C8H12Br2O (P-1): theory against experiment

### Volume
| source | value | notes |
|---|---|---|
| measured | 10.12 Å³/atom | 293 K, diffraction |
| r2SCAN+rVV10 | 9.42 Å³/atom | calculated |